- hexagonal FeYO$_{3}$ in P6$_{3}$/mmc, #194, +1.5% biaxial strain in the (0001) plane: DFT-LDA (remark: not the ground state; doubtful) V/N 11.8 A^3/atom [observed: unstrained FeYO3 (Pnma): volume 11.19 Å³/atom (diffraction)]
- Ga2PBr in P-6m2: rev-vdW-DF2 V/N 29.7 A^3/atom
- bcc Fe in Im-3m, #229: DFT (PBE) V/N 11.4 A^3/atom [observed: volume 11.78 Å³/atom (diffraction)]
- hexagonal ordered SrBr$_{1.5}$I$_{0.5}$ in P-6m2, #187, +0.75% biaxial strain in the (10-10) plane: DFT-LDA V/N 45.7 A^3/atom
- wurtzite GaAs, -0.75% biaxial strain in the (0001) plane: PET-OMAD-S (machine-learned potential) V/N 22.4 A^3/atom [observed: unstrained GaAs (F-43m): volume 22.59 Å³/atom (diffraction)]
- hexagonal La$_{2}$O$_{3}$, +3% uniaxial strain along [11-20]: DFT (PBE) V/N 16.9 A^3/atom [observed: unstrained La2O3 (Ia-3): volume 18.62 Å³/atom (diffraction)]
- tetragonal Bi$_{2}$O$_{2}$Te in I4/mmm, #139: r2SCAN meta-GGA V/N 20.3 A^3/atom
- hcp Pd: TPSS V/N 14.9 A^3/atom [observed: Pd (Fm-3m): volume 14.75 Å³/atom (diffraction)]
- monoclinic Cu$_{2}$H$_{2}$OS in Pm, #6: DFT (PBE) (remark: doubtful) V/N 11.9 A^3/atom
- ScInN2 in C2/m: DFT (PBEsol) V/N 11.9 A^3/atom
- monoclinic Cd$_{3}$PbSe$_{2}$Te$_{2}$ in Pm, #6: SevenNet-l3i5 (machine-learned potential) V/N 35.6 A^3/atom
- Li2AgPb in F-43m: PET-OMAD-S (machine-learned potential) V/N 18.3 A^3/atom [observed: volume 18.61 Å³/atom (diffraction)]
- hexagonal MoNbS$_{4}$ in P-6m2, #187, -0.5% uniaxial strain along [1-100]: PBE+D3(BJ) V/N 17.9 A^3/atom
- cubic Cr$_{2}$CoO$_{4}$ in F-43m, #216: DFT (PBE) V/N 10.5 A^3/atom [observed: Cr2CoO4 (Fd-3m): volume 10.34 Å³/atom (diffraction)]
- B1 KH: PET-MAD-S 1.6 (machine-learned potential) V/N 22.4 A^3/atom [observed: volume 23.15 Å³/atom (diffraction)]
- rhombohedral ordered AlP$_{0.375}$As$_{0.625}$ in R3m, #160, -1% biaxial strain in the (0001) plane: PET-OMAD-S (machine-learned potential) V/N 21.6 A^3/atom
- hexagonal CrSi$_{2}$, at 1.5 GPa: PET-OMAD-S (machine-learned potential) V/N 11.5 A^3/atom [observed: CrSi2 (P6422) at ambient pressure: volume 12.02 Å³/atom (diffraction)]
- tetragonal Y$_{2}$GaSc$_{2}$N$_{5}$ in I4/mmm, #139, +1% uniaxial strain along [100]: PET-MAD-S 1.6 (machine-learned potential) V/N 12.7 A^3/atom
- rhombohedral Sb in R-3m, #166, +1.5% biaxial strain in the (0001) plane: DFT (PBEsol) V/N 30.2 A^3/atom [observed: unstrained Sb (R-3m): volume 30.14 Å³/atom (diffraction)]
- layered LiCoO2 in R-3m, #166, +3% equibiaxial strain in (0001): vdW-DF2 V/N 9.2 A^3/atom [observed: unstrained LiCoO2 (R-3m): volume 8.04 Å³/atom (298 K, diffraction)]
- rhombohedral Al$_{3}$LuO$_{6}$ in R3, #146, +1.6% uniaxial strain along [1-100]: PET-MAD-S 1.6+D3(BJ) (machine-learned potential) V/N 9.5 A^3/atom
- cubic perovskite MoSrO$_{3}$: PET-MAD-S 1.6 (machine-learned potential) V/N 12.5 A^3/atom
- cubic Al$_{7}$Pt$_{3}$ in Im-3m, #229: EAM (force field) V/N 16.8 A^3/atom
- orthorhombic NbLiO$_{3}$ in Amm2, #38: DFT (PBE) V/N 12.7 A^3/atom [observed: NbLiO3 (R3c): volume 10.62 Å³/atom (293 K, diffraction)]
- monoclinic ordered Ga$_{1.5}$Al$_{0.5}$O$_{3}$ in Cm, #8, +2% uniaxial strain along [001]: SevenNet-0+D3(BJ) (machine-learned potential) V/N 10.4 A^3/atom
- tetragonal Ni$_{2}$Co$_{2}$FeAl$_{3}$ in I4mm, #107, +0.8% uniaxial strain along [100]: DFT (PBEsol) V/N 11.5 A^3/atom
- orthorhombic PtPd$_{2}$Fe in Pmmm, #47: EAM (force field) V/N 13.8 A^3/atom
- Sb2AlAs3 in P3m1: r2SCAN meta-GGA (remark: doubtful: it relaxed to a cell whose proportions differ from the given one's by over 8%) V/N 32.3 A^3/atom
- hexagonal GaN, +3% biaxial strain in the (0001) plane: r2SCAN meta-GGA V/N 12.0 A^3/atom [observed: unstrained GaN (P63mc): volume 11.52 Å³/atom (diffraction)]
- TiMoCo4 in P-6m2: EAM (force field) V/N 13.1 A^3/atom
- orthorhombic ordered Zn$_{0.5}$Hg$_{0.5}$Se$_{0.5}$Te$_{0.5}$ in Pmm2, #25, -1% biaxial strain in the (100) plane: DFT (PBE) V/N 29.6 A^3/atom
- Cd3Tl in R-3m: LAK V/N 28.2 A^3/atom